Simulation summary

InCuO<sub>2</sub> in #160, at 1.5 GPa by TPSS → density of states within about 0.2 eV of the Fermi level 0.392 states/eV per atom, mean Fermi velocity 1.870 10⁵ m/s
beta-InSe in P63/mmc by DFT-LDA → calculated smallest direct gap 0.149 eV [experimental value: band gap 1.28 eV]
alpha-SnCsI<sub>3</sub> in #221, ε_[001] = +2%, uniaxial by HSE → calculated smallest direct gap 0.817 eV
ZrSSe, free-standing 2D crystal by GGA-PBEsol → lattice constant a 3.687 Å, mean distance to the nearest neighbour 2.590 Å, height between the outermost atoms 3.026 Å, shortest distance from Zr to its first shell of neighbours 2.543 Å, longest distance from Zr to its first shell of neighbours 2.684 Å